Simulation summary

| Compound | Symmetry | Theory | r2SCAN-calculated gap including spin-orbit effects [eV] | expt. |
|---|---|---|---|---|
| GeAs2Te4 | Pnma | r2SCAN + SOC | 0.58 | - |
| Ba3Zr2S7 | Cmmm | r2SCAN + SOC | 0.69 | Ba3Zr2S7 (P42/mnm): band gap = 1.28 eV (single crystal, 295 K, photoluminescence peak) |
| Cs2PdI2Br2 | Pmm2 | r2SCAN + SOC | 1.27 | - |
| Na2Ba2UO2S4 | P-1 | r2SCAN + SOC | 1.36 | - |
| BaZnOTe | P63mc | r2SCAN + SOC | 2.16 | - |
| C6H5F | P43212 | r2SCAN + SOC | 4.55 | - |
| Ca6PN2I3 | C2/m | r2SCAN + SOC | 2.39 | - |
| AgSnAsTe3 | P21/m | r2SCAN + SOC | 0.37 | - |
| C15H11NO2S | P-1 | r2SCAN + SOC | 2.57 | - |
| LiNb3O8 | Cmcm | r2SCAN + SOC | 3.14 | LiNb3O8 (P21/c): band gap = 3.76 eV (powder, diffuse reflectance) |
| Tl3PbIn3Br8 | R-3m | r2SCAN + SOC | 1.72 | - |
| Sr6GeO8 | Fm-3m | r2SCAN + SOC | 2.08 | - |
| CdTeO4 | P2/c | r2SCAN + SOC | 1.29 | - |
| PaS3 | P21/m | r2SCAN + SOC | 1.05 | - |
| C7H2Cl3N | P21/c | r2SCAN + SOC | 3.59 | - |
| K3InC12O12F18 | P-3 | r2SCAN + SOC | 5.48 | - |
| MgMo2O7 | P21 | r2SCAN + SOC | 4.02 | - |
| C6H10N8S2 | C2/c | r2SCAN + SOC | 4.05 | - |
| C27H33N3O5 | P1 | r2SCAN + SOC | 3.07 | - |
| Sr2Ca2Bi2Se | I4/mmm | r2SCAN + SOC | 0.58 | - |
| Na2BiCuF8 | P-1 | r2SCAN + SOC | 0.27 | - |
| SrAlF5 | P212121 | r2SCAN + SOC | 8.47 | - |
| Fr2BiCuBr6 | Fm-3m | r2SCAN + SOC | 0.72 | - |
| FrLiWO4 | I-4 | r2SCAN + SOC | 4.99 | - |